When dhcp Al [P63/mmc] is calculated with PBEsol (remark: without LO-TO splitting), the top optical phonon is 322 cm-1. When Li₅ScN₂Te [P4/mmm, No. 123] is calculated with PET-OMat-S (machine-learned potential) (remark: without LO-TO splitting), the top optical phonon is 671 cm-1. We ran MEAM (force field) on PdNi₆ [R3̄, No. 148] (remark: without LO-TO splitting) and found that its top optical phonon is 275 cm-1. We ran PET-OMat-S+D3(BJ) (machine-learned potential) on Ag₃PSe₃ [R3c, No. 161] (remark: doubtful: it relaxed to a cell whose proportions differ from the given one's by over 8%; without LO-TO splitting) and found that its top optical phonon is 330 cm-1. We ran SevenNet-0 (machine-learned potential) on LaLuCu₂O₄ [C2/m, No. 12] (remark: without LO-TO splitting) and found that its top optical phonon is 673 cm-1. When CsCl-type RuSi [Pm-3m] is calculated with r2SCAN (remark: without LO-TO splitting), the top optical phonon is 234 cm-1. We ran MACE-MPA-0 (machine-learned potential) on MnSbO₃ [R3m, No. 160] (remark: without LO-TO splitting) and found that its top optical phonon is 564 cm-1. When unstrained ZrO2 (monoclinic, P21/c) is measured, the highest zone-centre phonon is 753 cm⁻¹ (powder, Raman spectroscopy). When anatase-type ZrO₂ ((110) plane strained biaxially by -3%) is calculated with LDA (remark: without LO-TO splitting), the top optical phonon is 640 cm-1. When SnSi₄C₅ [R3m, No. 160] is calculated with SevenNet-l3i5+D3(BJ) (machine-learned potential) (remark: without LO-TO splitting), the top optical phonon is 910 cm-1. When SnSi₅ [P3m1, No. 156] is calculated with PBEsol (remark: without LO-TO splitting), the top optical phonon is 481 cm-1. When Pb₂SSe [Pmm2, No. 25] is calculated with PBE (remark: without LO-TO splitting), the top optical phonon is 104 cm-1. When Ca3BN2Br3 [R32] is calculated with PET-MAD-S 1.6 (machine-learned potential) (remark: without LO-TO splitting), the top optical phonon is 1744 cm-1. When CdZnO₂ [P4̄m2, No. 115] is calculated with PBEsol (remark: without LO-TO splitting), the top optical phonon is 495 cm-1. When GaAlP₂ [P3m1, No. 156] is calculated with PBEsol (remark: without LO-TO splitting), the top optical phonon is 444 cm-1. Experimentally, HgCl (I4/mmm) has a highest zone-centre phonon of 270 cm⁻¹ (A1g symmetric Hg-Cl stretch, Raman). We ran r²SCAN+D3(BJ) on HgCl [I4/mmm] (remark: without LO-TO splitting) and found that its top optical phonon is 266 cm-1. We ran PBE+D3(BJ) on Ge3S5Se [P3m1] (remark: without LO-TO splitting) and found that its top optical phonon is 397 cm-1. When RbLi2Sb [Fm-3m] is calculated with PBEsol (remark: without LO-TO splitting), the top optical phonon is 248 cm-1. When Ta₂WN₃ [P3, No. 143] is calculated with MACE-MPA-0 (machine-learned potential) (remark: without LO-TO splitting), the top optical phonon is 479 cm-1. We ran PBE on Ca2AlTaO6 [P4/mmm] (remark: without LO-TO splitting) and found that its top optical phonon is 790 cm-1. We ran PBEsol on CrIr3 [Pm-3m] (remark: without LO-TO splitting) and found that its top optical phonon is 188 cm-1. We ran r2SCAN on Al₂NP [P4̄m2, No. 115] (remark: without LO-TO splitting) and found that its top optical phonon is 530 cm-1. When PtCuIn [F4̄3m, No. 216] is calculated with PBE (remark: without LO-TO splitting), the top optical phonon is 215 cm-1. When CSi₃ [P3m1, No. 156] is calculated with CHGNet 0.3.0 (machine-learned potential) (remark: without LO-TO splitting), the top optical phonon is 679 cm-1. When Li₄Mg₂SiGeO₈ [Pm, No. 6] is calculated with MACE-MPA-0 (machine-learned potential) (remark: without LO-TO splitting), the top optical phonon is 852 cm-1. When AgO [P4₂/mmc, No. 131] is calculated with LDA (remark: without LO-TO splitting), the top optical phonon is 511 cm-1. When Mg₂ZnO₃ [P3̄m1, No. 164] ((0001) plane strained biaxially by +2%) is calculated with PET-OMat-S (machine-learned potential) (remark: without LO-TO splitting), the top optical phonon is 575 cm-1. When Mg₄Bi₂O₉ [P3̄c1, No. 165] is calculated with PBE (remark: without LO-TO splitting), the top optical phonon is 596 cm-1. Measurements on unstrained SiO2 (P3221) find a highest zone-centre phonon of 1157 cm⁻¹ (1.5 K, infrared reflectivity fit). We ran PET-OMAD-S+D3(BJ) (machine-learned potential) on alpha-quartz SiO₂ (+2% (0001) biaxial strain, out-of-plane dimension fixed) (remark: without LO-TO splitting) and found that its top optical phonon is 1123 cm-1. When chalcopyrite MgSiAs₂ is calculated with PBEsol (remark: without LO-TO splitting), the top optical phonon is 389 cm-1. When hcp Ag is calculated with PBEsol (remark: without LO-TO splitting), the top optical phonon is 173 cm-1. When LuOCl [P4/nmm] is calculated with r2SCAN (remark: doubtful: it relaxed to a cell whose proportions differ from the given one's by over 8%; without LO-TO splitting), the top optical phonon is 591 cm-1. Experimentally, ZnSe (zinc blende, F-43m) has a highest zone-centre phonon of 205 cm⁻¹ (powder, 300 K, Raman scattering). We ran vdW-DF-cx on wurtzite ZnSe [P6₃mc, No. 186] (remark: without LO-TO splitting) and found that its top optical phonon is 219 cm-1.